Computed values

SevenNet-0 (machine-learned potential) predicts that Li₃S₃TaTe [R3m] has a formation energy per atom of -1.0 eV per atom.
rVV10 predicts that ordered Mo₀.₇₅W₀.₂₅Te₂ [P6̄m2] has a formation energy per atom of -0.1 eV per atom.
PBEsol gives CGe₃Si₂Sn₂ [Amm2] (pressurized to 2 GPa) a calculated band gap of 0.0 eV.
MACE-MPA-0 (machine-learned potential) predicts that ordered CdSnS₀.₅Se₁.₅ [Pmm2] (remark: without LO-TO splitting) has a maximum zone-center phonon frequency (no LO-TO splitting) of 168 cm-1.
r2SCAN gives orthorhombic nickel germanide (ε_[001] = +1%, uniaxial) a unit cell dimension a of 5.279 Å, a b of 3.448 Å, a c-axis length of 5.864 Å, a calculated density of 8.172 g/cc, a mean nearest-neighbour distance of 2.327 Å and a shortest bond length from Ni to its first coordination sphere of 2.327 Å. When NiGe (Pnma) is measured, a = 5.4, b = 3.45, c = 5.85 Å (powder, X-ray diffraction, on the paper's own axes).
PBEsol gives ordered CsBeBr₁.₅Cl₁.₅ [P1] a CBM effective mass of 0.37 m0.
HSE06 predicts that Ca₃N₃P [P4/mmm] (at the lattice parameters of Ca₃BN₃) has a DOS near E_F (about ±0.2 eV) of 0.246 states/eV per atom.
r2SCAN predicts that V6CuNi [Pm-3] has a formation energy per atom of -0.1 eV per atom.
MS2 gives Na2PH [I4mm] an average volume per atom of 20 Å3/atom.
LDA predicts that cadmium metastannate (CdSnO₃) [R3c] has an average volume per atom of 12 Å3/atom.
PET-MAD-S 1.6 (machine-learned potential) gives BeSe₆Zn₅ [P3m1] a bulk elastic modulus of 62 GPa.
PET-OMAD-S (machine-learned potential) gives CrVO4-type aluminum orthophosphate a Hill-averaged shear modulus G_H of 94.26 GPa, a Young's modulus E in the Hill approximation of 224.2 GPa, a Voigt-Reuss-Hill Poisson ratio ν_VRH of 0.189, a longitudinal sound velocity v_l (polycrystalline) of 8.412 km s⁻¹, an isotropic aggregate V_S of 5.207 km s⁻¹ and a θ_D from the mean sound velocity of 801.4 K. When AlPO4 (berlinite, P3121) is measured, the shear modulus is 33 GPa (298 K, isotropic average, constant electric field). When AlPO4 (α-quartz type, P3121) is measured, the Poisson's ratio is 0.09 (298 K, Hill average from single-crystal constants, ultrasonic pulse), the longitudinal speed of sound is 5.29 km/s (298 K, Hill average from single-crystal constants, ultrasonic pulse), the transverse speed of sound is 3.55 km/s (298 K, Hill average from single-crystal constants, ultrasonic pulse) and the Debye temperature is 492.5 K (298 K, from elastic constants, ultrasonic pulse).
SevenNet-0 (machine-learned potential) gives L21 AlCo₂Ta a softest optical mode frequency at q = 0 (negative if unstable) of 57.24 cm-1.
PBEsol predicts that Ba₂Br₂MgS₂ [I4/mmm] has an average volume per atom of 28 Å3/atom.
PBEsol gives AuSn [P6/mmm] (at the lattice parameters of CuSn) (remark: doubtful) a DOS near E_F (about ±0.2 eV) of 0.363 states/eV per atom.
PBEsol predicts that ordered Ga₀.₇₅Al₀.₂₅P₀.₂₅Sb₀.₇₅ [Cm] (ε_biax = +2% in the (010) plane) has a calculated band gap of 0.0 eV.